{"formula": "Na2Mg2SbAs", "sg": "#51", "case": "(1+1) SL", "xc": "r2SCAN meta-GGA", "calculated band gap Eg [eV]": 1.60}
{"formula": "lead iodide (PbI2)", "case": "ultrathin sheet, bilayer, 0° twist, I atop Pb", "xc": "PBE+D3(BJ)", "CBM depth below vacuum [eV]": 3.79}
{"formula": "TaWN", "sg": "#166", "case": "(2+2) SL", "xc": "DFT-LDA", "heat of formation [eV per atom]": -0.69}
{"formula": "Ni2PtSi", "sg": "#25", "xc": "DFT (PBE)", "remark": "doubtful: the average over energy may be far from the value at the Fermi level itself, and can even change the other way", "N(E) within ~0.4 eV of EF [states/eV per atom]": 0.757}
{"formula": "HfTiV2C2N2", "sg": "P4/mmm", "case": "2 + 2 superlattice", "xc": "SCAN", "N(E) within ~0.4 eV of EF [states/eV per atom]": 0.573}
{"formula": "AgPb", "sg": "#123", "case": "(1+1) SL", "xc": "DFT-LDA", "ρ × λ parallel to the c axis [10⁻¹⁶ Ω m²]": 10.22}
{"formula": "lead chloride (PbCl2)", "case": "ultrathin sheet", "xc": "rev-vdW-DF2", "cell parameter a [Å]": 4.304, "mean distance to the closest neighbouring atom [Å]": 2.920, "geometric thickness (center to center of the outermost atoms) [Å]": 3.067}
{"formula": "Sr6SnGeO2", "sg": "#123", "case": "(1+1) SL", "xc": "DFT (PBEsol)", "mass per unit volume [g/cm3]": 4.843, "mean distance to the closest neighbouring atom [Å]": 2.729, "cell parameter a [Å]": 7.138, "length of lattice vector c [Å]": 5.042, "mean interatomic distance between tin and its 12 nearest neighbouring atoms [Å]": 3.583, "mean interatomic distance between germanium and its 12 nearest neighbouring atoms [Å]": 3.553}
{"formula": "InGaTe2", "case": "ultrathin sheet, bilayer, one layer rotated by 180°, Te directly above Te", "xc": "vdW-DF-cx", "remark": "doubtful", "ionisation energy [eV]": 5.04}
{"formula": "CoNiCu2", "sg": "#99", "xc": "DFT (PBE)", "volume [A^3/atom]": 11.4}
{"formula": "Pd2BiSn", "sg": "#187", "xc": "PET-OMAD-S (machine-learned potential)", "heat of formation [eV per atom]": -0.42}
{"formula": "Al2LaYO6", "sg": "#148", "case": "(2+2) SL", "xc": "DFT (PBEsol)", "remark": "doubtful", "harmonic mean of the directional hole effective masses [m_e]": 1.675}
{"formula": "BaSrZrTiO6", "sg": "Pmm2", "case": "2 + 2 superlattice", "xc": "DFT (PBEsol)", "heat of formation [eV per atom]": -3.28}
{"formula": "tetragonal hafnium dihydride", "xc": "DFT (PBEsol)", "volume [A^3/atom]": 8.4, "experimental value": "volume 8.77 Å³/atom (diffraction)"}
{"formula": "In3As2Sb", "sg": "P3m1", "xc": "DFT (PBEsol)", "cell parameter a [Å]": 4.409, "length of lattice vector c [Å]": 10.81, "mass per unit volume [g/cm3]": 5.618, "mean distance to the closest neighbouring atom [Å]": 2.664, "mean interatomic distance between antimony and its 4 nearest neighbouring atoms [Å]": 2.776}
{"formula": "cobalt ditelluride (CoTe2)", "case": "ultrathin sheet, bilayer, 0° twist, Te atop Co", "xc": "DFT-LDA", "N(E) within ~0.2 eV of EF [states/eV per atom]": 0.531, "interlayer binding energy of the bilayer [J m-2]": 0.495}